Computed values

Crystal  Symmetry  Case  expt.  Functional  Remark  Highest-frequency Γ mode without LO–TO splitting [cm⁻¹]
tetragonal Ga3PAs2  I-4m2, no. 119  -  -  LDA  without LO-TO splitting  363
rhombohedral KInS2  R-3m, no. 166  -  -  r2SCAN  without LO-TO splitting  289
orthorhombic ordered Zn0.75Cd0.25O  Pmmm, no. 47  -  -  vdW-DF2  without LO-TO splitting  468
orthorhombic FeB2  Pmmn, no. 59  same cell size and shape as RuB2  -  r2SCAN  without LO-TO splitting  714
tetragonal TiHfSb  I4/mmm, no. 139  same cell size and shape as TiTaSb  -  HSE06  without LO-TO splitting  271
Cd3ZnS3Te  P3m1  +1.5% biaxial strain in the (0001) plane  -  PET-OMat-S (machine-learned potential)  without LO-TO splitting  298
tetragonal SiS2  I-42d, no. 122  uniaxially strained by +0.5% along [100]  unstrained SiS2 (bulk chain structure of edge-sharing tetrahedra, Ibam): highest zone-centre phonon 630 cm⁻¹ (Raman)  PET-OMat-S (machine-learned potential)  without LO-TO splitting  528
monoclinic YHTeSe  Pm, no. 6  -  -  HSE06+D3  without LO-TO splitting  2406